Computed values

Formula  Symmetry  Case  Method  Calculated smallest valence-to-conduction band separation at the same k-point [eV]  experiment
CsCuZrS3  Cmcm  on the r2SCAN structure  G0W0@HSE06  1.91  band gap 1.42 eV (diffuse reflectance)